[LDA] Mn2AlGaN (manganese aluminum gallium nitride) (P4/mmm): electronic density of states near the Fermi level (within about 0.2 eV) = 0.951 states/eV per atom, spin polarization near the Fermi level = -20.05 %, max. atomic spin moment m_s = 1.648 Bohr magnetons
[r²SCAN] Ti3NbMn4 intermetallic (Pmmm), +2.25% shear strain between [010] and [100]: electronic density of states near the Fermi level (within about 0.2 eV) = 0.954 states/eV per atom, strain energy per atom = 1.124 meV per atom, shear component of the stress tensor = 1.244 GPa
[PBEsol] In4N3P (R3m): electronic density of states near the Fermi level (within about 0.2 eV) = 0.096 states/eV per atom
[LDA] Mn3Sn (P63/mmc): electronic density of states near the Fermi level (within about 0.2 eV) = 1.423 states/eV per atom, spin polarization near the Fermi level = 66.02 %, max. atomic spin moment m_s = 1.320 Bohr magnetons, magnetocrystalline anisotropy energy (positive for an easy axis) = -0.131 meV per atom, magnetocrystalline anisotropy energy density (positive for an easy axis) = -1.640 MJ/m³, orbital magnetic moment of the most magnetic element = 0.003 Bohr magnetons [experimental value: ordered moment 3 μB (for Mn, by neutron diffraction)]